Formula & Symmetry & System & Theory & Result & observed \\
\hline
ordered CdS$_{0.5}$Se$_{0.5}$ & R$\bar{3}$m & - & PET-OMAD-S (machine-learned potential) & V/N 21.0 Å³/atom & - \\
wurtzite InAs & P6$_3$mc & at 2 gigapascals & HSE & computed lowest direct bandgap 0.396 eV & InAs (wurtzite, P63mc): band gap 0.48 eV (nanostructure, 10 K, polarized photocurrent spectroscopy) \\
KNaMn$_4$O$_8$ & Pmmn & - & PBE+U & E$_{form}$ -1.98 eV/atom & - \\
CaSnCl4 & P4/nmm & on the lattice of CaGeCl4 & HSE & computed lowest direct bandgap 3.844 eV & - \\
RbH$_8$InN$_4$ & P4/n & -0.75% equibiaxial strain in (001) & GGA-PBEsol & computed lowest direct bandgap 2.616 eV & - \\
ordered Ta$_{0.25}$Nb$_{0.75}$N & P$\bar{6}$m2 & - & GGA-PBEsol & E$_{form}$ -1.37 eV/atom & - \\
LuMn$_3$B$_4$O$_{12}$ & R32 & - & PBE+U & E$_{form}$ -2.65 eV/atom & - \\
ordered Pt$_2$Ge$_{0.5}$Si$_{0.5}$ & C2/m & - & MACE-MPA-0 (machine-learned potential) & compression modulus 158 GPa & - \\